Computed values

Within PET-OMAD-S (machine-learned potential), SrCaNI [P63mc] is found to have a cell volume per atom of 24 Å3/atom.
Within HSE06, LaLu4AgS8 [R3m] is found to have a cell volume per atom of 26 Å3/atom.
Within r²SCAN-L, BaLaZn2In2 [P-3m1] is found to have a cell volume per atom of 29 Å3/atom.
Within LDA, HP-Bi2O3 (+0.8% biaxial strain in the (10-10) plane) is found to have a cell volume per atom of 15 Å3/atom. In experiments on unstrained Bi2O3 (P-421c), the volume is 16.91 Å³/atom (diffraction).
Within rVV10, InAlSe2Te [Cm] (+1.6% biaxial strain in the (001) plane) is found to have a cell volume per atom of 28 Å3/atom.
CuIn3As2S2 [P-4m2] was studied in r2SCAN, where its cell volume per atom equals 25 Å3/atom.
Within HSE03, WVSi4 [P4/nmm] is found to have a cell volume per atom of 13 Å3/atom.
W3Ta2Mo7 [Immm] was studied in EAM (force field), where its cell volume per atom equals 16 Å3/atom.
Cd2Zn3Se3Te2 [R3m] (-1% biaxial strain in the (11-20) plane) was studied in HISS+SOC, where its cell volume per atom equals 27 Å3/atom.
Within LDA, half-Heusler TiPtGe is found to have a cell volume per atom of 17 Å3/atom.
NbFePt2 [P4/mmm] was studied in LDA, where its cell volume per atom equals 14 Å3/atom.
Within LDA, zinc blende CdSe [F-43m] (-1.5% uniaxial strain along [110]) is found to have a cell volume per atom of 27 Å3/atom. Experimentally, unstrained CdSe (P63mc) has a volume of 28.05 Å³/atom (diffraction).